Simulation summary

[PBE] ErIr2Si2 in No. 129: shear modulus of elasticity = 62.1 GPa, elastic modulus = 168 GPa
[r2SCAN+rVV10] K5Cu3Br9 in No. 8: computed smallest direct band-gap energy E_g,dir = 0.42 eV
[r2SCAN+U] Cr2VWO8 in No. 71: cell volume per atom = 10.3 Å^3/atom
[r2SCAN] LiFeP in No. 129, spin-restricted: bulk modulus B = 84 GPa
[r2SCAN+rVV10] vacancy-ordered double perovskite cesium zirconium bromide in No. 225: calculated density = 4.43 g/cm3, E_hull (compound itself excluded from the hull) = -99 meV per atom, cohesive energy of the solid = 3.75 eV/atom
[r2SCAN] Li6SiS4I2 in No. 1: cell volume per atom = 22.3 Å^3/atom
[r2SCAN] KCd4P3 in No. 166: calculated density = 4.92 g/cm3, E_hull (compound itself excluded from the hull) = -32 meV per atom, cohesive energy of the solid = 2.22 eV/atom
[HSE06] NaAs4O6Br in C2/m: computed smallest direct band-gap energy E_g,dir = 4.55 eV
[PBE] BaRhPt in No. 91: E_form = -0.49 eV/atom
[r2SCAN] LiV5O8 in No. 53: cell volume per atom = 10.3 Å^3/atom
[HSE06] NiAs-type barium oxide in No. 194: cell volume per atom = 20.4 Å^3/atom
[r2SCAN+rVV10] bismuth orthoborate in No. 146: cell volume per atom = 13.0 Å^3/atom [measured: BiBO3 (P21/c): volume 13.07 Å³/atom (diffraction)]
[PET-OMAD, Reuss's bound at 300 K (on a structure that the potential relaxed and DFT didn't)] behierite (tantalum borate): bulk modulus in the Reuss approximation at 300 K computed with a machine-learned force field = 269 GPa
[r2SCAN] Pd2CuCd in Fm-3m: E_hull (compound itself excluded from the hull) = 8 meV per atom, density of states at the Fermi level = 0.19 per eV per atom
[r2SCAN+U] Y2AlCrO6 in No. 14: cell volume per atom = 10.6 Å^3/atom
[r2SCAN+U] Mn4NI5 in No. 82: maximum on-site magnetic moment = 3.90 μ_B, saturation magnetisation μ_0M_s = 0.00 T, ferromagnetic stabilization energy relative to the lowest competing magnetic order = -94 meV per magnetic atom
[r2SCAN+U] CrV4O6 in No. 1: cell volume per atom = 10.2 Å^3/atom
[r2SCAN+U] Cs5Ni2Cl9 in No. 12: maximum on-site magnetic moment = 1.66 μ_B, saturation magnetisation μ_0M_s = 0.00 T, ferromagnetic stabilization energy relative to the lowest competing magnetic order = -6.2 meV per magnetic atom
[HSE06] lithium fluoride in No. 36: computed energy gap = 8.72 eV [measured: LiF (NaCl structure, Fm-3m): band gap 13.6 eV]
[r2SCAN+U] NaNi2SbO6 in No. 12: calculated density = 4.67 g/cm3, E_hull (compound itself excluded from the hull) = 90 meV per atom
[r2SCAN+rVV10] Mn3CoSi in P213: cell volume per atom = 12.2 Å^3/atom
[r2SCAN] Rb2SnTeO6 in No. 163: cell volume per atom = 16.7 Å^3/atom
[r2SCAN+rVV10] Li2Mn3Te4 in No. 121: total magnetic moment per atom = 0.00 μ_B/atom
[PBE] CeZrTaO6 in Cm: calculated density = 6.27 g/cm3, E_hull (compound itself excluded from the hull) = 24 meV per atom, cohesive energy of the solid = 7.38 eV/atom